## Mo3Ir (space group Pm-3n), under 7.5 GPa pressure
AM05 results
density of states within about 0.2 eV of the Fermi energy: 1.060 states/eV per atom

## SrPd2Au4 (space group I4/mmm)
HSE12 results
density of states within about 0.2 eV of the Fermi energy: 0.218 states/eV per atom

## MgTi2C (space group R-3m)
MS0 results
calculated band gap: 0.0 eV

## calcium ferrate(IV) (space group Pm-3m), at the lattice parameters of BaFeO3
rVV10+U results
density of states within about 0.2 eV of the Fermi energy: 0.356 states/eV per atom
spin polarization near the Fermi level: -7.26 %
highest spin moment of any atom: 3.739 μ_B
expt.: CaFeO3 (Pnma): ordered moment 3.5 μB (for Fe, the larger of two Fe moments, in a spiral model, at 15 K, by neutron diffraction, on a powder)

## BeHgMg2S4 (space group R3m)
SevenNet-l3i5 (machine-learned potential) results
lowest ω_opt(Γ) (< 0 if imaginary): 32.81 cm-1

## CoPt2Pd2 (space group I4mm), at the lattice parameters of CoPt2Ni2
SevenNet-l3i5 (machine-learned potential) results
remark: without LO-TO splitting
top zone-centre optical mode: 324 cm-1

## silver(I) metaphosphate (space group C2/m)
DFT (PBEsol) results
formation energy per atom: -1.4 eV per atom

## TlGaPAs (space group R3m)
HSE06 hybrid DFT results
formation energy per atom: -0.1 eV per atom